formula & symmetry & case & expt. & method & remark & result \\
\hline
orthorhombic TiSnS₄ & Imma, no. 74 & P = 4 GPa & - & SevenNet-l3i5 (machine-learned potential) & - & V/N 20.8 Å³ per atom \\
BaGeO₂ & - & freestanding sheet & - & HSE06 hybrid DFT & - & CBM depth below vacuum 0.94 eV \\
tetragonal Sr₂ZrSnO₆ & P4mm, no. 99 & - & - & BLYP & doubtful & relative total energy (Amm2 phase taken as zero) -0.26 meV/atom \\
GeSi3O8 & C2 & -1.6% uniaxial strain along [100] & - & DFT (PBEsol) & - & V/N 14.3 Å³ per atom \\
orthorhombic La₂PtO₄ & Fmmm, no. 69 & lattice parameters set to La₂NiO₄ values & - & DFT (PBEsol) & - & mean nearest-neighbour distance 2.021 Å; Pt-site bond length averaged over the 4 nearest neighbours 1.913 Å \\
akimotoite (MgSiO3) & R-3 & -1% uniaxial strain along [0001] & unstrained MgSiO3 (ilmenite type, R-3): a = 4.728, c = 13.559 Å, density = 3.81 g/cm³ (from unit cell) & DFT (PBEsol) & - & a-axis length 4.753 Å; unit-cell edge length c 13.45 Å; mass per unit volume 3.800 g cm⁻³; mean nearest-neighbour distance 1.815 Å; shortest Si–X distance (X in the first shell) 1.770 Å; maximum first-shell Si–neighbour separation r_max 1.832 Å \\
rhombohedral PbGeAs₂ & R3m, no. 160 & - & - & PET-OMat-S+D3(BJ) (machine-learned potential) & - & V/N 30.2 Å³ per atom \\
cubic BaLaFe₂O₆ & Fm3̄m, no. 225 & - & - & r2SCAN meta-GGA & - & theoretical band-gap energy 0.00 eV \\
tetragonal La₂TiGaO₆ & P4/mmm, no. 123 & - & - & DFT (PBE) & - & N(E_F) 0.313 states/eV per atom; largest on-site spin moment 0.450 μB \\
marcasite FeS₂ & Pnnm, no. 58 & - & highest zone-centre phonon = 455 cm⁻¹ (Raman scattering) & DFT (PBE) & without LO-TO splitting & top zone-centre optical mode 454 cm⁻¹ \\
trigonal ZrTaTe₄ & P3̄m1, no. 164 & [112̄0] axis strained uniaxially by -0.75% & - & rev-vdW-DF2 & - & a-axis length 3.795 Å; unit-cell edge length c 13.51 Å; mass per unit volume 7.753 g cm⁻³; mean nearest-neighbour distance 2.849 Å; shortest Zr–X distance (X in the first shell) 2.881 Å; maximum first-shell Zr–neighbour separation r_max 2.885 Å \\
tungstenite (WS₂) & P6₃/mmc, no. 194 & - & - & r2SCAN+D3(BJ) & - & electron effective mass m* 0.53 mₑ \\
rhombohedral La₂PbSnO₆ & R3̄, no. 148 & - & - & r2SCAN0 & - & theoretical minimum direct band gap 4.936 eV \\
LaYO3 & P3m1 & - & - & DFT-LDA & - & softest optical mode frequency at q = 0 (negative if unstable) 124.5 cm⁻¹; average high-frequency dielectric constant 4.730; isotropically averaged refractive index n(λ → ∞) 2.175; birefringence (n_e − n_o) -0.035 \\
tetragonal AlPO₄ & I4̄, no. 82 & [110] axis strained uniaxially by +1.2% & - & DFT (PBEsol) & - & electron effective mass m* 0.57 mₑ \\
Mn3Ir & P63/mmc & +0.8% biaxial strain in the (11-20) plane & - & PET-OMAD-S (machine-learned potential) & - & V/N 11.4 Å³ per atom \\
monoclinic ordered In₀.₂₅Ga₀.₇₅P & Cm, no. 8 & biaxial ε_∥ = +3.6%, (100) plane & - & LDA (VWN) & - & theoretical minimum direct band gap 0.540 eV \\
orthorhombic TiZr₂SiO₈ & Cmm2, no. 35 & - & - & PBE+U & - & harmonic mean of the directional hole effective masses 2.427 mₑ \\
trigonal ordered WS₁.₂₅Se₀.₇₅ & P3m1, no. 156 & biaxial ε_∥ = -2%, (0001) plane & - & PBE0 & - & theoretical band-gap energy 1.71 eV \\
orthorhombic NbMo₃S₈ & Imm2, no. 44 & biaxial ε_∥ = -1%, (001) plane & - & PBE+D3(BJ) & - & maximum first-shell Nb–neighbour separation r_max 2.444 Å; (001) out-of-plane strain 0.285 % \\
tetragonal ordered HfSn₀.₅Si₀.₅O₄ & I4̄m2, no. 119 & +3% (001) biaxial strain, out-of-plane dimension fixed & - & DFT-LDA & - & electron effective mass m* 0.56 mₑ \\
ordered Hf₀.₅Zr₀.₅S₂ & - & freestanding sheet, biaxially strained in plane by -2% & - & DFT-LDA & - & theoretical minimum direct band gap 0.722 eV \\
monoclinic Al₂BiBr & Cm, no. 8 & lattice parameters set to Al₂SbBr values & - & PBE+D3(BJ) & - & mean nearest-neighbour distance 2.595 Å; average first-shell bond length around the Bi site 2.808 Å \\
orthorhombic Cd₃MnTe₄ & Pmm2, no. 25 & +4.5% (001) biaxial strain, out-of-plane dimension fixed & - & DFT (PBEsol) & - & electron effective mass m* 0.09 mₑ \\
orthorhombic ordered Hf₀.₅Ti₀.₅NbO₄ & Cmm2, no. 35 & - & - & PW91 & doubtful & electronic DOS in a window of about ±0.4 eV centered on the Fermi energy 0.490 states/eV per atom; degree of spin polarisation around E_F 33.81 % \\
hexagonal Fe₆GaSn & P6̄m2, no. 187 & non-spin-polarized & - & DFT (PBEsol) & doubtful & mean nearest-neighbour distance 2.460 Å \\
InAlO3 & R3c & - & - & GW (G₀W₀@PBE) & - & theoretical minimum direct band gap 4.106 eV \\
Ag2Li2Ta3NbO12 & R3 & - & - & SevenNet-0 (machine-learned potential) & - & formation energy from the elements -2.31 eV atom⁻¹ \\
antifluorite Li₂O & - & biaxial ε_∥ = +1.6%, (111) plane & unstrained Li2O (Fm-3m): band gap = 8.0 eV (single crystal) & HSE06@PBE & - & theoretical band-gap energy 6.58 eV \\
rhombohedral Ti₅C₂N₃ & R3̄m, no. 166 & - & - & GFN1-xTB (tight binding) & - & softest optical mode frequency at q = 0 (negative if unstable) 98.88 cm⁻¹ \\
orthorhombic WAg & Cmmm, no. 65 & - & - & DFT (PBEsol) & - & formation energy from the elements 0.64 eV atom⁻¹ \\
monoclinic LiFeP₂O₇ & P2₁, no. 4 & moments aligned ferromagnetically & LiFeP2O7 (P21): a = 4.809, b = 8.057, c = 6.928 Å (neutron powder diffraction, on the paper's own axes) & DFT (PBE) & - & a-axis length 4.923 Å; b-axis lattice constant 8.236 Å; unit-cell edge length c 7.043 Å; mass per unit volume 2.906 g cm⁻³; mean nearest-neighbour distance 1.613 Å; angle β between the conventional lattice vectors a and c 108.7 degrees \\